Calculated properties

crystal  symmetry  system  theory  result  experiment
La2Ir2Pt2P3  I-4m2  -  r2SCAN meta-GGA  mean atomic volume 18 Å³ per atom  -
KBiP2Se6  P21  -  PBE+D3  mean atomic volume 26 Å³ per atom  volume = 27.13 Å³/atom (diffraction)
RbLiMgI4  I-4  compare: mixture  RPBE  bandgap computed using the RPBE functional 4.01 eV  -
ScV3O6  P1  -  r2SCAN+U  maximum local moment m_max 1.52 μB; saturation magnetization 0.00 T  -
Sc5Fe2Sb  I4/mcm  -  DFT (PBE)  mean atomic volume 21 Å³ per atom  -
vanadium dioxide (VO2)  Pna2_1  -  r2SCAN+U  calculated VBM–CBM gap 0.4 eV  VO2 (phase not stated): band gap = 0.67 eV (semiconducting state, below transition)
TiV2B  Cmcm  -  DFT (PBE)  volumetric mass density 5.50 g cm⁻³; decomposition energy (negative if stable) 77 meV/atom; cohesive energy per atom 5.96 eV/atom; DOS(E_F) 1.15 per eV per atom  -
La3Lu4YO12  Pm  -  r2SCAN meta-GGA  calculated VBM–CBM gap 4.8 eV  -
OsAl  Pm-3m  -  DFT (PBE)  modulus of rigidity 120.7 GPa; tensile modulus 309 GPa  -
zirconium nitride fluoride (ZrNF)  P2_1/c  -  HSE06 hybrid DFT  calculated lowest direct bandgap 3.75 eV; volumetric mass density 5.45 g cm⁻³; decomposition energy (negative if stable) -95 meV/atom  -
silver orthosilicate (Ag4SiO4)  P4_2/n  -  r2SCAN meta-GGA  formation enthalpy -1.1 eV/atom  -
La2Ti3O9  P4/mmm  -  r2SCAN meta-GGA  net magnetization 0.0 μB/atom  -
UZrO4Cl2  Pm  no spin  r2SCAN+rVV10  calculated VBM–CBM gap 0.6 eV  -
Cs4LaTaP4  I222  -  r2SCAN meta-GGA  volumetric mass density 4.04 g cm⁻³; decomposition energy (negative if stable) 66 meV/atom; cohesive energy per atom 3.61 eV/atom  -
K2CoPdF6  P-1  -  r2SCAN+U  formation enthalpy -2.4 eV/atom  -
KVMoCl6  P3  -  r2SCAN+U+rVV10  mean atomic volume 28 Å³ per atom  -